* monoclinic SrCa4CdSe6 (strontium calcium cadmium selenide) (C2/m, #12): r2SCAN0 calculated band gap Eg 3.95 eV
* tetragonal Nb3B2 (niobium boride) (P4/mbm, #127): r²SCAN density of states within about 0.2 eV of the Fermi energy 0.268 states/eV per atom
* Cd4HgSe5 (R3m): Stillinger-Weber (force field) c44 25.83 GPa, Poisson's ratio νH in the Hill approximation 0.273, aggregate compressional wave velocity VP 3.816 km s⁻¹, polycrystalline transverse sound velocity 2.131 km s⁻¹, ΘD (elastic) 233.2 K
* monoclinic HgPbSn2Te4 (mercury lead tin telluride) (P2/m, #10): PET-OMAD-S (machine-learned potential) lowest optical phonon frequency at Γ (imaginary shown as negative) 22.06 cm-1
* trigonal PtTe2 (platinum telluride) (P-3m1, #164), +1.5% [1-100]/[11-20] shear strain: r²SCAN ⟨dNN⟩ 2.700 Å, shortest bond length from Pt to its first coordination sphere 2.700 Å, distance from Pt to its farthest first-shell neighbor 2.713 Å
* Al6P5As (C222), +2.4% uniaxial strain along [010]: r²SCAN lowest optical phonon frequency at Γ (imaginary shown as negative) 121.9 cm-1, lattice thermal conductivity at room temperature, averaged over x, y and z 49.83 W m-1 K-1, isotropic average of the lattice thermal conductivity tensor at room temperature in the absence of isotopic disorder 49.83 W m-1 K-1
* tetragonal ZnCdO2 (zinc cadmium oxide) (P4/mmm, #123), uniaxial strain ∥ [001]: +1.2%: vdW-DF2 average volume per atom 13.0 A^3/atom
* ThOHI (R-3m): r2SCAN+D3(BJ) (remark: without LO-TO splitting) top zone-centre optical mode 1230 cm-1
* Cd4HgSe2Te3 (Imm2): r²SCAN average volume per atom 32.6 A^3/atom
* monoclinic AgAlS2 (silver aluminum sulfide) (C2, #5), keeping the AuAlS2 lattice: HSE calculated Eg (direct) 2.709 eV [expt.: unstrained AgAlS2 (I-42d): band gap = 3.13 eV (single crystal, room-temperature gap)]
* orthorhombic intermetallic LaYCo (Immm, #71), +1.6% strain along the [100] axis, no transverse cell relaxation: r²SCAN (remark: without LO-TO splitting) top zone-centre optical mode 178 cm-1
* orthorhombic Cu2HgSiS2Se2 (Fmm2, #42): r²SCAN (remark: without LO-TO splitting) top zone-centre optical mode 465 cm-1
* Zr2Mo3Ir (R-3m): r2SCAN-L density of states within about 0.2 eV of the Fermi energy 0.772 states/eV per atom
* rhombohedral BaHgS2 (barium mercury sulfide) (R-3m, #166): rMS-RPBEl mh* (harmonic average over directions) 0.931 m₀
* tetragonal Ag2CdI4 (I-42m, #121): GGA-PBEsol ΔHf -0.53 eV per atom
* monoclinic In5P3AsSb (Cm, #8), (001) biaxial strain, ε = +2.25%: PET-MAD-S 1.6 (machine-learned potential) lowest optical phonon frequency at Γ (imaginary shown as negative) 45.77 cm-1
* tetragonal LuCu2O4 (lutetium copper oxide) (I41/a, #88): HSE average volume per atom 10.6 A^3/atom
* tetragonal YPdZnSi2 (yttrium palladium zinc silicide) (I-4m2, #119): r²SCAN ΔHf -0.79 eV per atom
* Zn2Hg2SeS3 (P1): GGA-PBEsol bulk modulus B 43 GPa
* LaAuO (P4/nmm): HSE ΘD (elastic) 186.6 K
* tetragonal CaInN (calcium indium nitride) (P4/nmm, #129), keeping the SrInN lattice: PET-MAD-S 1.6 (machine-learned potential) (remark: without LO-TO splitting) top zone-centre optical mode 627 cm-1
* rhombohedral ScGaN2 (scandium gallium nitride) (R-3m, #166), uniaxial strain ∥ [0001]: -1%: r²SCAN average transverse strain 0.178 %
* tetragonal CdMgSe2 (cadmium magnesium selenide) (P4/mmm, #123), keeping the CdMgS2 lattice: SevenNet-l3i5 (machine-learned potential) (remark: without LO-TO splitting) top zone-centre optical mode 226 cm-1
* IrAlCu6 (P4/mmm): GGA-PBEsol lowest optical phonon frequency at Γ (imaginary shown as negative) 118.2 cm-1, 300 K lattice-scattering resistivity in the basal plane 7.053 μΩ-cm, c-axis electron-phonon resistivity at room temperature 8.847 μΩ-cm, λep 0.147, electron mean free path λ (300 K) 20.20 nm
* tetragonal intermetallic TaNbRu6 (P4/mmm, #123): PET-OMAD-S (machine-learned potential) G_Hill 121.0 GPa, modulus of elasticity (Hill average) 317.4 GPa, c11 385.6 GPa, c12 227.3 GPa, c13 227.2 GPa, c33 384.8 GPa
* tetragonal SrAg2PbS4 (strontium silver lead sulfide) (I-42m, #121): optB86b-vdW density of states within about 0.2 eV of the Fermi energy 0.533 states/eV per atom
* tetragonal PbGeTe4 (I422, #97), (001) biaxial strain, ε = -0.5%: r²SCAN a-axis length 6.884 Å, cell parameter along the c axis 7.889 Å, density ρ 7.021 g/cm^3, ⟨dNN⟩ 2.955 Å, shortest bond length from Te to its first coordination sphere 2.781 Å, distance from Te to its farthest first-shell neighbor 2.781 Å
* MgYLu2O (P4/mmm): GGA-PBEsol lowest optical phonon frequency at Γ (imaginary shown as negative) 95.96 cm-1, 300 K lattice-scattering resistivity in the basal plane 30.04 μΩ-cm, c-axis electron-phonon resistivity at room temperature 30.11 μΩ-cm, λep 0.268, electron mean free path λ (300 K) 7.583 nm
* orthorhombic intermetallic TaW3Rh2 (Cmmm, #65): PET-OMat-S (machine-learned potential) G_Hill 69.03 GPa, modulus of elasticity (Hill average) 190.4 GPa, Poisson's ratio νH in the Hill approximation 0.379, aggregate compressional wave velocity VP 4.637 km s⁻¹, polycrystalline transverse sound velocity 2.045 km s⁻¹, ΘD (elastic) 274.3 K
* orthorhombic HfZr2Ru3Fe3Si3 (Imm2, #44): r²SCAN (remark: doubtful) average electron effective mass 0.75 m₀
* tetragonal SrPt3P (strontium platinum phosphide) (I4mm, #107): HSE average volume per atom 18.2 A^3/atom
* Ti2Cr (Cmcm), -2.4% uniaxial strain along [010]: PET-MAD-S 1.6 (machine-learned potential) average volume per atom 15.0 A^3/atom